DFT results

MoRe2Os (space group Pmm2, orthorhombic)
functional: DFT (r2SCAN)
average volume per atom: 14.8 Å^3/atom

RuSi2Se2 (space group P21/c)
functional: DFT (r2SCAN)
ε_∞ (r2SCAN): 16.64

CsHgGaTe3 (space group C2/c), temperature: 300
functional: Boltzmann equation in r²SCAN
directionally averaged lattice thermal conductivity κ_L at room temperature from the r2SCAN phonon BTE: 0.28 W/(m·K)
smallest principal value of the lattice thermal conductivity tensor at room temperature from the Boltzmann transport equation with r²SCAN: 0.16 W/(m·K)
ratio of maximum to minimum directional lattice thermal conductivity at room temperature from the Boltzmann transport equation with the r2SCAN functional: 2.24
r2SCAN average phonon linewidth-to-frequency ratio at room temperature: 7.1 %
relative coherence contribution to the lattice thermal conductivity at room temperature (r2SCAN): 44 %

Mg3CdTe4 (space group P-4m2)
functional: r²SCAN+rVV10
calculated minimum vertical gap between the valence and conduction bands: 2.46 eV
experiment: Mg3CdTe4 (alloy, F-43m): band gap 2.8 eV (film)

CsRbTlAsTe3 (space group P2_13, cubic)
functional: r²SCAN+rVV10
theoretical density: 5.11 g/cm^3
formation energy with respect to competing phases: 18 meV per atom
cohesive energy (E_coh): 2.75 eV atom⁻¹

Gd3RuO7 (space group Cmc2_1, orthorhombic)
functional: DFT (r2SCAN)
bulk elastic modulus: 133 GPa

Na6Bi2Mg2HgCdO12 (space group P2, monoclinic)
functional: DFT (r2SCAN)
bulk elastic modulus: 92 GPa

Si3BAs5 (space group C2/m, monoclinic), temperature: 300
functional: Boltzmann equation in r²SCAN
directionally averaged lattice thermal conductivity κ_L at room temperature from the r2SCAN phonon BTE: 19.61 W/(m·K)
lowest directional κ_L at room temperature (r2SCAN): 4.45 W/(m·K)
ratio of the largest to the smallest principal lattice thermal conductivity at room temperature calculated with r2SCAN: 9.6
r2SCAN average phonon linewidth-to-frequency ratio at room temperature: 0.4 %
off-diagonal share of the lattice thermal conductivity at room temperature from r2SCAN Boltzmann transport: 0.00 %

ScCu2Si2 (space group I4/mmm)
functional: DFT (r2SCAN)
average volume per atom: 14.5 Å^3/atom

Cu3PSe3S (space group Cm)
functional: AMSET without the carriers' screening of phonons (r²SCAN's bands fitted to HSE06's, with spin-orbit coupling)
μ_e (AMSET, 300 K): 276 cm²/(V s)
maximum n-type power factor at room temperature (AMSET): 15.8 μW/(cm K²)
S (AMSET, n_e = 10¹⁹ cm⁻³, T = 300 K): -252 μV K⁻¹
ZT at optimal n-type doping (T = 300 K, assumed κ_L): 0.37
AMSET-calculated n-type mobility at room temperature along the axis with the second-highest mobility: 243 cm²/(V s)
inverse electron lifetime due to polar phonons in the impurity-free crystal at room temperature: 11.3 per ps

OsTc3N2 (space group P6_3/mmc, hexagonal)
functional: DFT (r2SCAN)
average volume per atom: 11.1 Å^3/atom

Co4Rh2O9 (space group P-3c1, trigonal), (0001) slab, no spin
functional: DFT (r2SCAN)
γ_surf: 1.57 J/m^2

SiPN3 (space group Pna2_1, orthorhombic)
functional: first-order quasi-harmonic phonons in HSE06 (with r²SCAN's k-mesh correction)
mean atomic volume at room temperature from the HSE06 hybrid functional with lattice vibrations included: 11.33 Å^3/atom
degree of cancellation of the positive part of the thermal expansion by negative-γ phonon modes at room temperature with the HSE06 hybrid functional: 45 %

Ti2Mo2CN3 (space group P6_3/mmc, hexagonal)
functional: DFT (r2SCAN)
bulk elastic modulus: 329 GPa

hexagonal gallium telluride (space group P6_3/mmc, hexagonal)
functional: r²SCAN+rVV10
net magnetization: 0.00 Bohr magnetons per atom

Sb2TeSe2 (space group Pnma, orthorhombic), temperature: 600, bands: hse06, carriers: electrons, doping: 19
functional: r²SCAN's bands fitted to HSE06's (with spin-orbit coupling)
bandgap of the input band structure (HSE06 with SOC): 0.87 eV